compound, space group, functional, result, measured
ordered In₀.₅Ga₀.₅N, P-4m2, HSE06, theoretical direct gap Eg^dir 0.80 eV; theoretical Eg^SOC 0.80 eV, "In0.5Ga0.5N (alloy, wurtzite, P63mc): band gap 1.75 eV (film, 295 K, optical absorption)"
Hg₄Zr₆Sc₃B₁₆, C2/m, r2SCAN, elongation of the equilibrium crystal shape 1.02; equilibrium morphology flatness 6.82; proportion of the equilibrium particle surface occupied by the dominant facet type 78 %; weighted surface energy of the Wulff shape 0.80 J/m^2, -
W₂TlCsO₈, P-3, r²SCAN+U, theoretical direct gap Eg^dir 3.92 eV, -
Nb₂SiS₆, P-3m1, r²SCAN+rVV10, V/N 19.1 Å³/atom, -
Al₁₄Sr₁₂O₃₃, P1, r2SCAN, V/N 15.9 Å³/atom, -
RuSi, Pnma, r2SCAN, degree of current spin polarization (negative when minority-spin dominated) 0.00 %; smallest principal plasma frequency 3.36 eV; largest principal plasma frequency 3.59 eV; resistivity × mean free path (ρλ) 13.7 10⁻¹⁶ Ω m²; resistivity–mean free path product along the most favorable axis 12.9 10⁻¹⁶ Ω m²; ρλ along the worst axis 14.6 10⁻¹⁶ Ω m², -
SrSc3Mg2, P-6m2, r²SCAN+rVV10, formation enthalpy 0.16 eV atom⁻¹, -
Nb2SiTe4, P21/c, HSE06, theoretical energy band gap 0.42 eV, "band gap 0.3 eV (monoclinic layered, single crystal, 77 K, ARPES)"
hexagonal Dy₂O₃, -, r2SCAN, clamped-ion permittivity ε∞ computed with the r2SCAN functional 4.17, "Dy2O3 (Ia-3): electronic permittivity 3.42 (optical region, evaporated thin film)"
InMg₃LiO₅, Cmcm, HSEsol, formation enthalpy -2.44 eV atom⁻¹, -
Ga₁₆Sr₈S₃₁, P1, HSE06, theoretical direct gap Eg^dir 2.79 eV; theoretical Eg^SOC 2.79 eV; ρ_calc 3.53 g/cm³; decomposition energy ΔEd (compound minus competing phases) 26 meV/atom, -
CuY₂PO₂, P6₃/mmc, HSE06, theoretical energy band gap 0.91 eV, -
RbBr₃, Pnma, r²SCAN+rVV10, ρ_calc 3.97 g/cm³; decomposition energy ΔEd (compound minus competing phases) -47 meV/atom; cohesive energy (E_coh) 2.38 eV atom⁻¹, -
InCdNaI₂Br₂, Pnma, r2SCAN, theoretical energy band gap 2.48 eV, -
Zr12Sn2TcSiO32, C2, r2SCAN, ρ_calc 6.11 g/cm³; decomposition energy ΔEd (compound minus competing phases) 70 meV/atom; cohesive energy (E_coh) 6.95 eV atom⁻¹, -
Ga₂IrCo, P4/mmm, r2SCAN, largest atom-resolved magnetic moment 1.26 μB; Js 0.00 T; modulus of the electron spin polarization P(EF) 0.00 %; min(E_non-FM) − EFM -43.5 meV per magnetic atom, -